In the lab, unstrained ZnGa2Se4 (defect chalcopyrite, I-4) shows a band gap of 2.2 eV (298 K, approximate).
Task: estimate the PBE result for defect chalcopyrite zinc gallium selenide (+2% (001) biaxial strain).
Answer: calculated smallest valence-to-conduction band gap at the same k-point 1.302 eV

Task: estimate the PBEsol result for HfPb5C3Ge3 (P3m1).
Answer: volume per atom 22.1 Å³/atom

Task: estimate the PBE+U result for Eu4IrTl (F-43m).
Answer: volume per atom 32.9 Å³/atom

Q: What does r2SCAN give for Sc3AlN4 (No. 65) (under uniaxial strain of +1% in the [001] direction)?
A: The lowest ω_opt(Γ) (< 0 if imaginary) is 177.5 1/cm.

Task: estimate the LDA result for SrLa2FeO6 (No. 148).
Answer: magnetization M 0.20 μ_B/atom

Experiment gives CsPbI3 (Pnma) a formation enthalpy of -538.9 kJ/mol (solution calorimetry in DMSO).
Task: estimate the r2SCAN result for alpha-cesium lead iodide.
Answer: formation enthalpy -1.31 eV per atom

Task: estimate the SevenNet-l3i5 (machine-learned potential) result for FeCo2 (No. 160) (-3% (10-10) biaxial strain) (remark: doubtful).
Answer: elastic strain energy -73.18 meV/atom and average in-plane stress (σxx + σyy)/2 (tensile > 0) -6.379 GPa

Q: What does PBE give for In4AlP5 (No. 44) (-1.6% (100) biaxial strain)?
A: The unit-cell parameter a is 4.188 angstrom, the b is 20.39 angstrom, the unit-cell parameter c is 5.762 angstrom, the volumetric mass density is 4.326 g/cm³, the average nearest-neighbor distance ⟨dNN⟩ is 2.477 angstrom and the shortest bond length from In to its first coordination sphere is 2.542 angstrom.